Compound & Symmetry & Case & experimental value & Functional & Result \\
\hline
monoclinic Ag$_{3}$O$_{4}$V & - & - & volume 14.55 Å³/atom (153 K, diffraction) & r²SCAN+U & volume 14 Å³/atom \\
Ba$_{4}$InPt$_{11}$ & No. 166 & - & - & DFT-r2SCAN & net magnetic moment 0.0 μB/atom \\
KN$_{3}$O$_{10}$Ti & No. 4 & - & - & r²SCAN+rVV10 & density 2.32 g/cm³; energy above competing phases 17 meV/atom; cohesive energy 4.40 eV/atom \\
AsF$_{6}$In & No. 148 & - & - & r²SCAN+rVV10 & net magnetic moment 0.0 μB/atom \\
AsBe$_{2}$P$_{3}$Si$_{2}$ & No. 5 & - & - & r²SCANh & electronic permittivity 8.53; lowest optical vibration at Γ 171 cm⁻¹; highest vibration at Γ, with the longitudinal shift 613 cm⁻¹ \\
As$_{2}$Ni$_{4}$Y & No. 136 & - & - & DFT-r2SCAN & density 8.11 g/cm³; energy above competing phases 9 meV/atom; cohesive energy 4.70 eV/atom; states at Fermi level 0.69 per eV per atom \\
Ga$_{4}$OSe$_{4}$ & No. 164 & gap: HSE06, wavelength: 230, period: 100, width: 30, height: 150 & - & Meep, on r²SCAN with the gap of HSE06 & wire-grid extinction ratio at 230 nm 40.5 dB; wire-grid transmittance at 230 nm 31 % \\
MgCdSb4 & F222 & - & - & r²SCAN+rVV10 & energy above competing phases 30 meV/atom \\
BeN$_{2}$Ti & No. 156 & - & - & DFT-r2SCAN & shear modulus 134 GPa; Young's modulus 339 GPa \\
AlBe$_{4}$Pt(0001) surface & No. 166 & differently terminated & - & DFT-r2SCAN & surface energy 1.6 J/m2 \\
AcCsO$_{4}$Si & No. 19 & temperature: 300 & - & DFT-r2SCAN & lattice thermal conductivity along c at 300 K by the Boltzmann equation in r2SCAN 1.15 W/(m K) \\
F$_{3}$OP & No. 164 & - & - & r²SCAN+rVV10 & formation energy -2.6 eV/atom \\
Ba8PtTe5 & R-3m & - & - & r²SCAN+rVV10 & shear modulus 10 GPa; Young's modulus 26 GPa \\
AsSc$_{2}$Te & No. 194 & - & - & r²SCAN+rVV10 & shear modulus 55 GPa; Young's modulus 136 GPa \\
Hf$_{2}$O$_{12}$V$_{2}$W & No. 60 & - & - & DFT-r2SCAN & bulk modulus 49 GPa \\
Ta3Ru & P4/mmm & - & - & DFT-r2SCAN & net magnetic moment 0.0 μB/atom \\